Calculations on CaCo2O4 [Fd-3m, no. 227] with WC yield an average electron effective mass of 1.44 m0. In the lab, GaAlO3 (alloy, R-3c) shows a band gap of 6.45 eV (film, XPS energy-loss onset). Calculations on GaAlO3 [R3m, no. 160] (+2% equibiaxial strain in (0001), other strain components zero) with PBEsol yield a theoretical lowest direct band-gap energy E_dir of 2.312 eV. As measured, LiCl (Fm-3m) has a highest zone-centre phonon of 201 cm⁻¹ (film, far-infrared transmission). Calculations on LiCl [Fm-3m, no. 225] (keeping the LiBr lattice) with PBEsol (remark: without LO-TO splitting) yield a highest-frequency Γ mode without LO–TO splitting of 30 cm^-1. With PBEsol, we obtain for MgAlSe2I [P2/m, no. 10] (under +3.6% shear between [001] and [010]) a mean distance to the closest neighbouring atom of 2.570 Å, a minimum distance from Al to its nearest neighbors of 2.437 Å and a longest Al–neighbour distance in the first coordination sphere of 2.511 Å. Calculations on CaHfO2F2 [R3m, no. 160] with SevenNet-0 (machine-learned potential) yield a G_VRH of 56.93 GPa, a Hill-averaged Young's modulus of 148.8 GPa, a stiffness matrix element C11 of 216.1 GPa, a stiffness matrix element C12 of 109.5 GPa, a stiffness matrix element C13 of 84.65 GPa and a stiffness matrix element C33 of 180.4 GPa. With PET-OMAD-S (machine-learned potential), we obtain for Ga3AlAs4 [Pmm2, no. 25] (+2% biaxial strain parallel to (100)) (remark: without LO-TO splitting) a highest-frequency Γ mode without LO–TO splitting of 343 cm^-1. With rSCAN, we obtain for Ti4TaN5 [Immm, no. 71] a DOS within ~0.2 eV of E_F of 0.419 states/eV per atom. With PBEsol, we obtain for Cu4ScGa3O8 [P-3m1, no. 164] an enthalpy of formation of -1.64 eV atom⁻¹.